Simulation summary

Crystal	Symmetry	System	Method	Result	lab value
Ba3MgO	Pm-3m	-	r2SCAN	lattice constant a 5.594 Å; density 4.291 g/cm³; mean distance to the nearest neighbour 3.029 Å; shortest distance from Ba to its first shell of neighbours 2.797 Å; longest distance from Ba to its first shell of neighbours 2.797 Å	-
RhSn	P213	-	r2SCAN	lattice constant a 5.154 Å; density 10.75 g/cm³; mean distance to the nearest neighbour 2.694 Å	a = 5.122 Å
ZrSi2	Cmcm	-	r2SCAN	lattice constant a 3.690 Å; lattice constant b 14.86 Å; lattice constant c 3.666 Å; density 4.871 g/cm³; mean distance to the nearest neighbour 2.571 Å; shortest distance from Zr to its first shell of neighbours 2.723 Å	a = 3.697, b = 14.74, c = 3.666 Å (powder, Debye-Scherrer X-ray diffraction, on the paper's own axes), density 4.88 g/cm³ (orthorhombic, theoretical density)
ZnNa$_{2}$O$_{2}$	I4/mmm, No. 139	-	r2SCAN	lattice constant a 3.359 Å; lattice constant c 12.49 Å; density 3.379 g/cm³; mean distance to the nearest neighbour 1.982 Å	-
B$_{2}$PAs	I$\bar{4}$2d, No. 122	-	PBEsol	lattice constant a 4.650 Å; lattice constant c 9.285 Å; density 4.219 g/cm³; mean distance to the nearest neighbour 1.987 Å; shortest distance from As to its first shell of neighbours 2.067 Å; longest distance from As to its first shell of neighbours 2.067 Å	-
PbTe	P6$_{3}$/mmc, No. 194	biaxial ε$_{∥}$ = -1.2%, (11$\bar{2}$0) plane	r2SCAN	lattice constant a 4.518 Å; lattice constant c 7.834 Å; density 7.931 g/cm³; mean distance to the nearest neighbour 3.270 Å; shortest distance from Pb to its first shell of neighbours 3.270 Å; longest distance from Pb to its first shell of neighbours 3.278 Å	unstrained PbTe (cubic, Fm-3m): density 8.164 g/cm³ (298 K)
NBrCl	P-1	+0.8% biaxial strain in the (100) plane	HSE06+D3	lattice constant a 4.124 Å; lattice constant b 6.709 Å; lattice constant c 7.222 Å; density 2.377 g/cm³; mean distance to the nearest neighbour 1.949 Å; shortest distance from Cl to its first shell of neighbours 2.372 Å	-
PtSr$_{4}$	P2/m, No. 10	-	r2SCAN	lattice constant a 7.119 Å; lattice constant b 4.454 Å; lattice constant c 7.301 Å; density 3.914 g/cm³; mean distance to the nearest neighbour 2.974 Å; mean distance from Pt to its 6 nearest neighbours 2.987 Å	-